## LaGeAl (space group #187)
HSE06 results
calculated energy band gap: 0.00 eV
experiment: LaGeAl (I41md): band gap 0 eV (a metal, no gap)

## K3Co2BiO6 (space group #12)
r2SCAN results
remark: not the ground state
maximum phonon frequency at Γ (simulation cell): 511.9 1/cm
highest spin moment of any atom: 2.681 μB

## Mg6In2N (space group #225)
SCAN+rVV10 results
calculated energy band gap: 0.00 eV

## SrIrCuZn (space group #160), -1.5% uniaxial strain along [1-100], other dimensions held
PBEsol results
frequency of the lowest Γ-point optical mode (negative values denote imaginary frequencies): 65.64 1/cm